Computed values

PBEsol predicts that ordered Ba0.5Sr0.5TiO3 (space group Fm-3m) (+1.5% uniaxial strain along [111]) (remark: without LO-TO splitting) has an ω_max(Γ) of 778 cm^-1.
PET-OMAD-S (machine-learned potential) gives Bi2CuMg4Sb3 (space group Pm) (remark: without LO-TO splitting) an ω_max(Γ) of 272 cm^-1.
PBEsol predicts that ordered Ga0.5Al0.5As0.5Sb0.5 (space group P3m1) (remark: without LO-TO splitting) has an ω_max(Γ) of 323 cm^-1.
PBEsol gives Nowotny–Juza lithium zinc phosphide (-1% biaxial strain in the (001) plane) (remark: without LO-TO splitting) an ω_max(Γ) of 390 cm^-1. Measurements on unstrained LiZnP (F-43m) find a highest zone-centre phonon of 363 cm⁻¹ (Raman scattering).
PBEsol predicts that HfSiO4 (space group P-6m2) (-3% biaxial strain in the (0001) plane) (remark: without LO-TO splitting) has an ω_max(Γ) of 1189 cm^-1. When unstrained HfSiO4 (I41/amd) is measured, the highest zone-centre phonon is 1022 cm⁻¹ (powder, Raman spectroscopy).
PBEsol predicts that PtAl2 (platinum dialuminide) (space group Fm-3m) (on the lattice of PtIn2) (remark: without LO-TO splitting) has an ω_max(Γ) of 174 cm^-1.
SevenNet-0 (machine-learned potential) predicts that Cd6SeS2Te3 (space group P31m) (remark: without LO-TO splitting) has an ω_max(Γ) of 231 cm^-1.
PBEsol predicts that ilmenite-type calcium stannate (+1% uniaxial strain along [0001]) (remark: without LO-TO splitting) has an ω_max(Γ) of 598 cm^-1.
PET-MAD-S 1.6 (machine-learned potential) predicts that ordered PbS0.5Se0.5 (space group R-3m) (remark: without LO-TO splitting) has an ω_max(Γ) of 188 cm^-1.
PET-OMAD-S (machine-learned potential) gives IrO4Rh (space group Cmmm) (at 4 GPa) (remark: without LO-TO splitting) an ω_max(Γ) of 763 cm^-1.
LDA predicts that 1T-SnSe2 (space group P-3m1) (+1% biaxial strain in the (0001) plane) (remark: without LO-TO splitting) has an ω_max(Γ) of 239 cm^-1.
PBE predicts that ordered Si0.5Ge0.5 (space group Imm2) (remark: without LO-TO splitting) has an ω_max(Γ) of 471 cm^-1. Experiment gives Si0.5Ge0.5 (diamond-type random alloy, Fd-3m) a highest zone-centre phonon of 490 cm⁻¹ (film, 300 K, Raman scattering).
LDA gives ZrTe2 (zirconium ditelluride) (space group P-3m1) (remark: without LO-TO splitting) an ω_max(Γ) of 224 cm^-1.
PBE gives WO3 (tungsten trioxide) (space group P4/nmm) (remark: without LO-TO splitting) an ω_max(Γ) of 1011 cm^-1.
PET-OMAD-S (machine-learned potential) gives AgAl6Cu2 (space group P2/m) (remark: without LO-TO splitting) an ω_max(Γ) of 374 cm^-1.
PBEsol gives tetragonal tungsten disilicide (space group I4/mmm) (remark: without LO-TO splitting) an ω_max(Γ) of 447 cm^-1. Experiment gives WSi2 (I4/mmm) a highest zone-centre phonon of 450 cm⁻¹ (film, Raman scattering).
MACE-MPA-0 (machine-learned potential) gives TaSiGe2 (space group P3m1) (remark: doubtful: it relaxed to a cell whose proportions differ from the given one's by over 8%; without LO-TO splitting) an ω_max(Γ) of 397 cm^-1.
Stillinger-Weber (force field) gives ordered HgS0.5Se0.5 (space group P3m1) (-2.4% biaxial strain in the (0001) plane) (remark: without LO-TO splitting) an ω_max(Γ) of 345 cm^-1.
PBE predicts that In3Ni2 (space group P-3m1) (+1% biaxial strain in the (0001) plane) (remark: without LO-TO splitting) has an ω_max(Γ) of 201 cm^-1.
MACE-MPA-0 (machine-learned potential) gives scheelite-type INaO4 (remark: without LO-TO splitting) an ω_max(Γ) of 792 cm^-1. As measured, it has a highest zone-centre phonon of 847.3 cm⁻¹ (powder, 293 K, Raman).
PBE+D3(BJ) gives InOBr (indium oxybromide) (space group Pmmn) (+4.5% uniaxial strain along [010], other dimensions held) (remark: without LO-TO splitting) an ω_max(Γ) of 521 cm^-1.
PBEsol gives Al3PAsSb (space group Cm) (+1.5% biaxial strain in the (001) plane) (remark: without LO-TO splitting) an ω_max(Γ) of 403 cm^-1.
PBE gives La2Si2O7 (lanthanum disilicate) (space group Fd-3m) (-2.4% uniaxial strain along [001]) (remark: without LO-TO splitting) an ω_max(Γ) of 654 cm^-1.
r2SCAN gives Cd3HgS4 (space group P3m1) (on the lattice of Cd3HgSe4) (remark: without LO-TO splitting) an ω_max(Γ) of 247 cm^-1.